Relaxed structures from a DFT study of interstitial Ru in ZrO2 (P42/nmc)

They can include metastable forms and reference structures, such as a clean host or a free molecule. Learned potentials proposed many of the starting structures, and made any amorphous part.

A periodic cell (O40RuZr20, charge +1, atomic moments summing to 1 μB), relaxed in r2SCAN with forces of up to 0.29 eV/Å left:
61
Lattice="3.6008 7.2017 -5.2272 3.6008 7.2017 5.2272 7.2017 -3.6008 -5.2272" pbc="T T T"
O 9.827 2.65 -8.007
O 8.078 4.522 -7.583
Zr 6.296 4.516 -6.511
Zr 9.853 4.46 -6.526
O 6.332 6.417 -5.624
O 6.291 2.691 -5.438
O 9.898 2.676 -5.437
O 9.974 6.197 -5.429
O 13.433 9.83 -5.433
O 8.13 0.882 -4.97
O 4.547 4.522 -4.982
O 8.058 4.482 -4.971
O 11.644 8.089 -4.966
O 8.495 8.078 -4.876
Ru 6.293 8.085 -4.381
Zr 11.691 6.282 -3.963
Zr 7.944 -0.88 -3.868
Zr 4.572 2.702 -3.949
Zr 8.094 2.682 -3.921
Zr 8.24 6.243 -3.87
Zr 4.343 6.26 -3.861
Zr 8.241 9.909 -3.863
Zr 11.692 9.885 -3.92
O 2.72 2.697 -2.985
O 6.293 6.454 -3.045
O 6.291 9.714 -3.044
O 6.233 -0.903 -2.785
O 6.334 2.687 -2.825
O 9.852 2.683 -2.823
O 9.951 6.27 -2.786
O 9.958 9.916 -2.78
O 8.121 0.806 -2.362
O 4.568 0.918 -2.401
O 4.507 4.525 -2.362
O 8.065 4.562 -2.361
O 11.71 8.044 -2.354
O 8.079 11.646 -2.362
O 4.428 8.069 -2.276
O 8.156 8.1 -2.276
Zr 2.693 0.883 -1.686
Zr 6.321 0.849 -1.256
Zr 6.295 4.434 -1.296
Zr 2.689 4.453 -1.282
Zr 9.866 4.518 -1.258
Zr 6.293 8.086 -1.277
Zr 9.932 8.109 -1.299
Zr 6.291 11.738 -1.296
O 2.662 2.551 -0.395
O 6.327 6.236 -0.359
O 6.263 9.936 -0.358
O 6.355 2.739 -0.207
O 9.815 6.37 -0.202
O 4.44 4.447 0.246
O 8.143 4.479 0.261
O 4.599 8.048 0.29
O 7.989 8.122 0.289
O 0.49 0.889 0.352
Zr 4.413 6.266 1.279
Zr 8.095 6.286 1.262
O 6.265 6.27 2.242
O 4.419 8.054 2.827
